TaVMoO8 in Cm, No. 8; PET-OMat-S (machine-learned potential) (remark: without LO-TO splitting); highest Γ-point phonon frequency: 917 1/cm
B11 TiAg in P4/nmm, -0.75% uniaxial strain along [100]; PET-MAD-S 1.6 (machine-learned potential) (remark: without LO-TO splitting); highest Γ-point phonon frequency: 307 1/cm
TiMoN2 in P-3m1, No. 164; revPBE (remark: without LO-TO splitting); highest Γ-point phonon frequency: 581 1/cm
MgGeN2 (magnesium germanium nitride) in R3m, No. 160; r²SCAN (remark: without LO-TO splitting); highest Γ-point phonon frequency: 841 1/cm
HgMgSe2 in P3m1; MACE-MPA-0 (machine-learned potential) (remark: without LO-TO splitting); highest Γ-point phonon frequency: 248 1/cm
AlAs in F-43m, on the lattice of AlP; GGA-PBE (remark: without LO-TO splitting); highest Γ-point phonon frequency: 397 1/cm; vs experiment: unstrained AlAs (zinc blende, F-43m): highest zone-centre phonon 363 cm⁻¹ (Raman)
AuScSe2 in P3m1, No. 156, +2.4% biaxial strain in the (11-20) plane; GGA-PBEsol (remark: without LO-TO splitting); highest Γ-point phonon frequency: 281 1/cm
B2NP in P-6m2, No. 187; r2SCAN+rVV10 (remark: without LO-TO splitting); highest Γ-point phonon frequency: 1368 1/cm
Sr2OSe in R-3m; GGA-PBE (remark: without LO-TO splitting); highest Γ-point phonon frequency: 264 1/cm
zincblende indium arsenide, +0.75% biaxial strain in the (110) plane; r²SCAN (remark: without LO-TO splitting); highest Γ-point phonon frequency: 207 1/cm; vs experiment: unstrained InAs (F-43m): highest zone-centre phonon 216.3 cm⁻¹ (Raman line scan)
YAlO3 (yttrium orthoaluminate) in R-3c, No. 167, +1.5% biaxial strain in the (0001) plane, other dimensions held; GGA-PBEsol (remark: without LO-TO splitting); highest Γ-point phonon frequency: 727 1/cm
Zr2N2O in I4/mmm, No. 139; GGA-PBEsol (remark: without LO-TO splitting); highest Γ-point phonon frequency: 757 1/cm
NbTa2O6 in P-3m1, No. 164; CHGNet 0.3.0 (machine-learned potential) (remark: without LO-TO splitting); highest Γ-point phonon frequency: 556 1/cm
NiSi (nickel monosilicide) in Pmmn, No. 59, +1.2% biaxial strain in the (010) plane; DFT-LDA (remark: without LO-TO splitting); highest Γ-point phonon frequency: 413 1/cm; vs experiment: NiSi (Pnma): highest zone-centre phonon 398 cm⁻¹ (film, Raman scattering at room temperature)
ZrPdS4 in P2/m, No. 10, +2.4% biaxial strain in the (100) plane; DFT-LDA (remark: without LO-TO splitting); highest Γ-point phonon frequency: 327 1/cm
Cu3Au-type Mg3In; AM05 (remark: without LO-TO splitting); highest Γ-point phonon frequency: 246 1/cm
B2 PdIn, -1.5% uniaxial strain along [001]; PET-MAD-S 1.6 (machine-learned potential) (remark: without LO-TO splitting); highest Γ-point phonon frequency: 134 1/cm
RuBC in P-6m2, No. 187; MACE-MPA-0 (machine-learned potential) (remark: doubtful: it relaxed to a cell whose proportions differ from the given one's by over 8%; without LO-TO splitting); highest Γ-point phonon frequency: 678 1/cm
AgTlGe2O6 in R-3; SevenNet-0 (machine-learned potential) (remark: without LO-TO splitting); highest Γ-point phonon frequency: 571 1/cm
BaHgSe2 in R-3m; SevenNet-l3i5 (machine-learned potential) (remark: without LO-TO splitting); highest Γ-point phonon frequency: 237 1/cm
tetragonal PbTiO3 in P4mm, +3.6% biaxial strain in the (100) plane, other dimensions held; GGA-PBEsol (remark: without LO-TO splitting); highest Γ-point phonon frequency: 708 1/cm; vs experiment: unstrained PbTiO3 (tetragonal perovskite, P4mm): highest zone-centre phonon 626.8 cm⁻¹ (ceramic, 300 K, unpolarised Raman)
α-tungsten disilicide, -0.5% biaxial strain in the (100) plane; GGA-PBEsol (remark: without LO-TO splitting); highest Γ-point phonon frequency: 460 1/cm; vs experiment: WSi2 (I4/mmm): highest zone-centre phonon 450 cm⁻¹ (film, Raman scattering)
NaAlSi in P4/nmm, No. 129; r²SCAN (remark: without LO-TO splitting); highest Γ-point phonon frequency: 414 1/cm
sphalerite-type cadmium selenide; GGA-PBEsol (remark: without LO-TO splitting); highest Γ-point phonon frequency: 167 1/cm; vs experiment: zone-centre TO phonon 169 cm⁻¹ (zincblende, 300 K)